Computed values

monoclinic AuGeAs2 in No. 12 (+1% biaxial strain in the (100) plane) was studied in MACE-MPA-0 (machine-learned potential), where its lowest zone-centre optic mode frequency (negative when imaginary) equals 52.20 cm-1. Within PBEsol, rhombohedral LiLaNCl in No. 160 is found to have a directionally averaged long-wavelength refractive index of 2.332 and a birefringence n_∥ − n_⊥ relative to the optic axis of -0.540. Within PBEsol+SOC, monoclinic SnSbAs2 in No. 8 is found to have a DOS within ~0.2 eV of E_F of 0.463 states/eV per atom and an average electron speed at the Fermi level of 9.005 10⁵ m/s. triclinic Al2TeSBr2 in No. 2 was studied in optB88-vdW, where its bulk elastic modulus equals 15 GPa. tetragonal Ag2HfZn3 intermetallic in No. 123 was studied in HSE06 (remark: doubtful: it includes the strain energy of another functional's geometry), where its E_form equals -0.09 eV per atom. orthorhombic VNi5 intermetallic in No. 65 was studied in PBEsol, where its lowest zone-centre optic mode frequency (negative when imaginary) equals 183.0 cm-1. Within PBEsol, cubic Cs2SiH6 in No. 225 is found to have an electron effective mass m* of 0.42 m_e. trigonal tin germanide SnGe5 in No. 156 (at 6 GPa) was studied in GFN1-xTB (tight binding) (remark: without LO-TO splitting), where its highest optical phonon frequency at Γ equals 283 cm-1. trigonal In3NAs2 in No. 156 (+3% uniaxial strain along [0001]) was studied in r2SCAN, where its DOS within ~0.2 eV of E_F equals 0.125 states/eV per atom, its E_strained − E_unstrained equals 7.310 meV/atom and its σ_uniaxial (tensile > 0) equals 3.328 GPa. tetragonal strontium aluminum sulfide Sr3Al2S6 in No. 139 was studied in LAK, where its electron effective mass m* equals 0.43 m_e. Within PET-OMat-S (machine-learned potential), tetragonal Nb5Cu intermetallic in No. 123 is found to have an E_form of 0.05 eV per atom. Within LDA, tetragonal MoIr intermetallic in No. 123 is found to have a V/N of 14.3 A^3/atom. Measurements on MoIr (Pmma) find a volume of 14.64 Å³/atom (diffraction). monoclinic scandium nitride Sc3N2 in No. 12 was studied in HSE06, where its DOS within ~0.4 eV of E_F equals 0.278 states/eV per atom. Within N12, cubic lithium calcium iridium hydride LiCaIrH6 in No. 216 is found to have a Poisson's ratio from the Hill-averaged bulk and shear moduli of 0.244, a polycrystalline P-wave velocity of 4.297 km s⁻¹, a polycrystalline shear wave velocity of 2.500 km s⁻¹ and a Debye temperature from elastic constants of 394.7 K. Within PBEsol, monoclinic InP3Sb4 in No. 8 (on the lattice of InB3Sb4) is found to have a DOS within ~0.2 eV of E_F of 0.471 states/eV per atom. Within PBEsol, CdYAuGa in F-43m (remark: without LO-TO splitting) is found to have a highest optical phonon frequency at Γ of 169 cm-1. rhombohedral ordered Ga0.375Al0.625As0.5Sb0.5 in No. 160 was studied in PET-OMAD-S (machine-learned potential), where its V/N equals 25.8 A^3/atom. Within rigid-ion Morse (force field), rhombohedral barium strontium scandium oxide Ba2SrSc4O9 in No. 166 is found to have a stiffness matrix element C44 of 47.66 GPa, a highest zone-center phonon frequency of the computed cell of 854.1 cm-1, a Poisson's ratio from the Hill-averaged bulk and shear moduli of 0.288, a polycrystalline P-wave velocity of 6.595 km s⁻¹, a polycrystalline shear wave velocity of 3.600 km s⁻¹ and a Debye temperature from elastic constants of 490.7 K. In2Al5As4Sb3 in R3m was studied in MACE-MPA-0 (machine-learned potential), where its Voigt–Reuss–Hill shear modulus equals 22.83 GPa, its Young's modulus (Voigt–Reuss–Hill average) equals 60.10 GPa, its stiffness matrix element C11 equals 88.51 GPa, its stiffness matrix element C12 equals 35.65 GPa, its stiffness matrix element C13 equals 34.92 GPa and its stiffness matrix element C33 equals 103.5 GPa. Within MACE-MPA-0 (machine-learned potential), tetragonal barium manganese gallium germanide BaMnGa2Ge in No. 123 (+2.4% biaxial strain in the (100) plane) is found to have an E_strained − E_unstrained of 11.18 meV/atom and a mean in-plane stress σ_∥ (positive = tensile) of 3.159 GPa. Within PET-OMat-S (machine-learned potential), tetragonal V3Ni2 intermetallic in No. 139 (+2% uniaxial strain along [001], other dimensions held) (remark: without LO-TO splitting) is found to have a highest optical phonon frequency at Γ of 278 cm-1. tetragonal rubidium aluminum oxide RbAlO2 in No. 122 was studied in rVV10, where its V/N equals 15.8 A^3/atom. Experimentally, RbAlO2 (Fd-3m) has a volume of 15.47 Å³/atom (diffraction). HgLaScCd in F-43m was studied in HSE06, where its V/N equals 26.3 A^3/atom. monoclinic ordered Mg0.4Zn0.6Se0.6Te0.2S0.2 in No. 8 was studied in r2SCAN, where its V/N equals 24.5 A^3/atom.